Simulation summary

Experiment gives KAlH4 (Pnma) a volume of 16.02 Å³/atom (diffraction).
Q: What does DFT (r2SCAN) give for α-potassium aluminium hydride?
A: The mean atomic volume is 15.2 Å³/atom.